Computed values

DFT-r2SCAN gives Ga2Ge2O7 (P21/c) a heat of formation of -1.89 eV per atom. DFT-r2SCAN gives calcium scandium oxide (CaSc2O4) (Fd-3m) a net magnetization of 0.00 μB/atom. r2SCAN+rVV10 gives Cs2Ca6Ag2SnSb3 (P4mm) a shear modulus of elasticity of 14 GPa and a Young's modulus of elasticity of 36 GPa. DFT-r2SCAN gives TlCuThSeS2(010) surface (Cmcm) an E_vac − E_VBM of 4.53 eV. DFT-r2SCAN gives IrPd4In5(010) surface (Cmmm) (slab: large) an adsorption energy E_ads of H at the r2SCAN level of 0.03 eV, a r2SCAN-calculated adsorption energy E_ads for CO of -0.63 eV and a difference in adsorption energy (H minus CO) at the r2SCAN level of 0.66 eV. DFT-r2SCAN gives TiW2Au(001) surface (P42/mmc) a H2O adsorption energy ΔE_ads in the molecular state from r2SCAN of -1.09 eV. r2SCAN+rVV10 gives CuAsSe (Pnma) a bulk elastic modulus of 72 GPa. DFT-HSE06 gives Rb3Ba10Cu2Nb15O50 (P2/m) a computed energy gap of 1.53 eV. r2SCAN+rVV10 gives Ba4Ir6O19 (I23) a net magnetization of 0.00 μB/atom. Experimentally, Hg(NO3)2 (phase not stated) has a density of 4.3 g/cm³ (298 K). r2SCAN+D4 predicts that Hg(NO3)2 (Pa-3) has a calculated density of 4.70 g/cm³ and an energy relative to the most stable decomposition products of -60 meV per atom. DFT-r2SCAN gives ordered CoGe0.5Si0.5 (P21) a bulk elastic modulus of 209 GPa. DFT-HSE06 gives Ba2(BO3)I (P-3m1) a computed energy gap of 5.27 eV. DFT-r2SCAN gives Ti2Ru2Rh2Al3 (I4/mmm) a calculated density of 7.66 g/cm³, an energy relative to the most stable decomposition products of 102 meV per atom, a cohesive energy (E_coh) of 5.74 eV per atom and a DOS(E_F) of 0.34 per eV per atom. r2SCAN+rVV10 gives Ba2C3 (C2/m) a shear modulus of elasticity of 23 GPa and a Young's modulus of elasticity of 62 GPa. r2SCAN+rVV10 gives WMoO6 (P21/m) a heat of formation of -2.13 eV per atom. In experiments on CrTe2 (P-3m1), the saturation moment per atom is 0.5667 μB. r2SCAN+rVV10 gives 1T-chromium ditelluride (remark: the magnetic order is undecided) a net magnetization of 0.85 μB/atom. r2SCAN+rVV10 predicts that Ca3CdZnAs2S2 (P21/m) has a bulk elastic modulus of 62 GPa. DFT-r2SCAN predicts that In2MoO6 (P321) has a shear modulus of elasticity of 59 GPa and a Young's modulus of elasticity of 159 GPa. DFT-PBEsol predicts that Pt2PbSb(101) surface (Pmmn) has a work function Φ of 4.34 eV. DFT-r2SCAN predicts that MgCr2N3 (P-3m1) has a computed energy gap of 0.00 eV. DFT-r2SCAN gives Ag7PSe6 (P213) a net magnetization of 0.00 μB/atom. DFT-r2SCAN predicts that BaNb3O6 (Immm) has a bulk elastic modulus of 150 GPa. r2SCAN+rVV10 gives Cs2Mg2(NH2)Br5 (Amm2) a shear modulus of elasticity of 8 GPa and a Young's modulus of elasticity of 20 GPa. r2SCAN+rVV10 predicts that Al2TaSbO8 (Imm2) has a shear modulus of elasticity of 131 GPa and a Young's modulus of elasticity of 330 GPa.